Simulation summary

1. Cl13CsSn3Zn3 (space group P63): r2SCAN calculated VBM–CBM gap 3.82 eV
2. Cu2Lu (space group P6/mmm): PBE calculated VBM–CBM gap 0.00 eV [experiment: Cu2Lu (Imma): band gap = 0 eV (a metal, no gap)]
3. InSnCl3 (space group P63mc): HSE06 calculated VBM–CBM gap 3.48 eV
4. BaLiO4V (space group Cc): HSE06 calculated VBM–CBM gap 5.60 eV
5. Cl3CuSn (space group R3c): r²SCAN+rVV10 calculated VBM–CBM gap 2.33 eV
6. HgCdP4N8 (space group C2): HSE06 calculated VBM–CBM gap 2.99 eV
7. Ac2CuSe4Tl (space group Cmcm): HSE06 calculated VBM–CBM gap 1.93 eV
8. Ba2Nb3O10Rb (space group Amm2): HSE06 calculated VBM–CBM gap 2.84 eV